Experiment gives GdRh2 (Fd-3m) a formation enthalpy of -196.2 kJ/mol (powder, direct synthesis calorimetry). r2SCAN0 predicts that GdRh2 (Fd-3m) has an enthalpy of formation of -0.84 eV/atom.